| Compound | Symmetry | Case | Functional | Remark | Result | lab value |
|---|---|---|---|---|---|---|
| AgNO2 | Imm2 | - | PET-OMAD-S+D3(BJ) (machine-learned potential) | - | volume 12.5 Å³ per atom | volume 14.10 Å³/atom (diffraction) |
| PtS4Se4Sn2Zr | - | 2D slab | DFT (PBE) | - | ionization potential 6.16 eV | - |
| Al3As2P | P3m1 | - | DFT (PBEsol) | - | lattice constant a 3.970 Å; lattice constant c 9.725 Å; density 3.275 g/cm³; mean distance to the nearest neighbour 2.414 Å; shortest distance between two atoms 2.374 Å | - |
| β-AlGaO3 | - | (100) surface, d_slab = 17.5 Å | rSCAN | - | electron affinity 3.36 eV | - |
| ordered YAl0.5Ga0.5O3 | R-3 | - | DFT (PBEsol) | - | hole mass (harmonic mean over directions) 1.049 m_e | - |
| Al2C2MnSc5 | I4/mmm | - | MACE-MPA-0 (machine-learned potential) | - | energy of formation -0.50 eV per atom | - |
| ordered W0.6Mo0.4 | Fmmm | (010) surface, d_slab = 8.9 Å | RPBE | - | work function 4.34 eV | - |
| In3P2As | Imm2 | (100) surface, 8.3 Å film | DFT (LDA) | - | surface energy 0.72 J/m² | - |
| AgBiCrMoO8 | I-4 | - | rVV10+U | - | mean electron mass 1.96 electron masses | - |
| CSi5 | I-4m2 | (100) surface, hydrogen-terminated film, 5.3 Å thick | PBE+D3 | - | electron affinity 3.71 eV | - |
| CNNbTa | P3m1 | neutral carbon antisite on the nitrogen site (next to 3 Nb and 3 Ta), supercell size: 32 atoms, reference: pure elements | DFT (PBEsol) | - | defect formation energy 1.18 eV | - |
| Ba5O6Sr | C2/m | rubidium substituting for barium (site 1 of 3), 1 out of 10 | SCAN | - | largest spin moment on one atom 0.119 μB | - |
| SnSiO4 | Pc | neutral O vacancy (site 2 of 4), 24-atom cell, from the pure elements | DFT (LDA) | doubtful: it includes the strain energy of another functional's geometry | defect formation energy 5.21 eV | - |
| MnZn | Pm-3m | (110) surface, 4.2 Å film | DFT (LDA) | - | density of states within about 0.2 eV of the Fermi level 1.446 states/eV per atom; spin polarisation near the Fermi level -61.44 %; largest spin moment on one atom 3.526 μB | - |
| ErP | Fm-3m | - | DFT (PBEsol) | not the ground state | volume 21.4 Å³ per atom | - |
| Ni4InSb | P-6m2 | (11-20) surface, 6.4 Å film | DFT (LDA) | - | work function 4.80 eV | - |
| Al4CoNi3 | Im-3m | neutral nickel antisite on the aluminum site, supercell size: 32 atoms, reference: pure elements | DFT (PBEsol) | - | defect formation energy 1.02 eV | - |
| cobalt metal | Fm-3m | (111) surface, d_slab = 4.0 Å | revPBE | - | net moment 1.68 μB per atom | - |
| Si5Sn | P3m1 | bismuth substituting for tin, 1 out of 4 | r2SCAN+rVV10 | doubtful: it includes the strain energy of another functional's geometry | substitution energy 1.18 eV | - |
| La2InGaO6 | R-3 | - | DFT (PBEsol) | - | mean electron mass 0.52 electron masses | - |
| IrO4W | Cmmm | (100) surface, d_slab = 9.8 Å | DFT (PBE) | - | calculated band gap 0.00 eV | - |
| BiSbTe3 | R3m | - | r2SCAN+D4+SOC | doubtful: it includes the strain energy of another functional's geometry | energy of formation -0.15 eV per atom | - |
| AgAl5 | P2/m | (001) surface, d_slab = 20.8 Å | DFT (LDA) | - | work function 4.18 eV | - |
| ordered ZnSe0.5S0.5 | P-4m2 | - | DFT (PBE) | - | static permittivity 10.1 | - |
| ordered In0.6Ga0.4P0.8As0.2 | R3m | - | DFT (PBE) | - | lowest optical phonon at the zone centre (negative if imaginary) 37.19 cm⁻¹ | - |
| cesium hexachlororhenate(IV) | Fm-3m | tungsten substituting for rhenium, 1 out of 4 | DFT (r2SCAN) | - | lattice constant a 10.35 Å; mean distance from the doped site to its 6 nearest neighbours 2.392 Å; change in volume per atom -0.005 % | - |
| Ir3Rh | I4/mmm | - | DFT (PBEsol) | - | density of states within about 0.2 eV of the Fermi level 0.996 states/eV per atom; mean Fermi velocity 5.612 10⁵ m/s | - |
| ZnSiN2 | P3m1 | neutral Zn vacancy, 36-atom cell, from the pure elements | PET-OMat-S+D3(BJ) (machine-learned potential) | - | defect formation energy 3.55 eV | - |
| Al3CoCuRu | Amm2 | - | DFT (PBE) | - | net moment 0.07 μB per atom | - |
| Al2NP | P3m1 | (11-20) surface, d_slab = 5.2 Å | hybrid DFT (HSE06) | - | ionization potential 5.88 eV | - |
| CaGeN2 | I-42d | - | HSE06@PBE | - | calculated smallest direct gap 4.064 eV | - |
| Sc3AlInN5 | Cm | neutral Sc vacancy (site 3 of 3), 30-atom cell, from the pure elements | MACE-MPA-0+D3(BJ) (machine-learned potential) | - | defect formation energy 7.62 eV | - |